Calculated properties

In experiments on Ga2S3 (Cc), the volume is 21.34 Å³/atom (294 K, diffraction). With SevenNet-l3i5 (machine-learned potential), we obtain for gallium(III) sulfide (Ga2S3) in R-3c, no. 167 a volume per atom of 19 Å³ per atom.
Calculations on Ag3Cu4Al3 in P3m1, no. 156 with r2SCAN yield a volume per atom of 14 Å³ per atom.
In experiments on GeO2 (P3121), the volume is 13.53 Å³/atom (diffraction). Calculations on alpha-quartz germanium dioxide in P3121, no. 152 with rigid-ion Morse (force field) yield a volume per atom of 17 Å³ per atom.
With rev-vdW-DF2, we obtain for ordered GaSe0.75S0.25 in P3m1, no. 156 ((0001) biaxial strain, ε = -4.5%) a volume per atom of 23 Å³ per atom.